Formula; Symmetry; System; Method; Remark; Result; lab value
N₈PbSi₅; R-3m, rhombohedral; -; GFN1-xTB (tight binding); -; lowest zone-center optical phonon frequency (negative if imaginary) 136.7 cm⁻¹; -
ordered PbZr₀.₅Hf₀.₅O₃; Pmm2, orthorhombic; +2% equibiaxial strain in (001), other strain components zero; GGA-PBEsol; -; theoretical E_g^dir 2.276 eV; -
C₅WZr₄; R-3m, rhombohedral; +2% (0001) biaxial strain; r²SCAN; -; theoretical band gap E_g 0.00 eV; -
ordered Zr₀.₅Ti₀.₅O₂; I-4m2, tetragonal; -; GW (G0W0 from PBEsol); -; theoretical E_g^dir 4.355 eV; Zr0.5Ti0.5O2 (alloy, Pbcn): band gap 3.65 eV (diffuse reflectance at room temperature)
Cl₅Sn; -; freestanding sheet; DFT-LDA; -; vacuum work function 7.07 eV; -
ordered Si₀.₅Ge₀.₅; Pmma, orthorhombic; -2.4% strain applied along the [001] axis; PET-MAD-S 1.6 (machine-learned potential); -; lowest zone-center optical phonon frequency (negative if imaginary) 108.8 cm⁻¹; -
AgCo; P-6m2, hexagonal; -; GGA-PBEsol; -; cell volume per atom 13.8 Å^3/atom; -
B2 RuSi; -; -; vdW-DF-cx; doubtful; DOS within ~0.2 eV of E_F 0.114 states/eV per atom; -
ordered Hf₀.₇₅Zr₀.₂₅S₁.₅Se₀.₅; Pm, monoclinic; +4.5% (001) biaxial strain; optB86b-vdW; -; direction-averaged hole mass m_h (harmonic mean) 0.639 mₑ; -
Hg2O; Pn-3m; -; r²SCAN; -; "length of lattice vector a 5.192 Å; mass density 9.899 g/cm³; average nearest-neighbour interatomic distance 2.248 Å; shortest Hg–neighbor distance in the first coordination shell 2.248 Å; maximum first-shell Hg–neighbour separation r_max 2.248 Å"; -
ordered PtGe₀.₅Si₀.₅; Pmc2₁, orthorhombic; -; GGA-PBEsol; -; ΔE_f -0.60 eV/atom; -
YScGa2O6; P-3m1; +3% biaxial strain in the (10-10) plane; DFT-LDA; -; theoretical band gap E_g 2.27 eV; -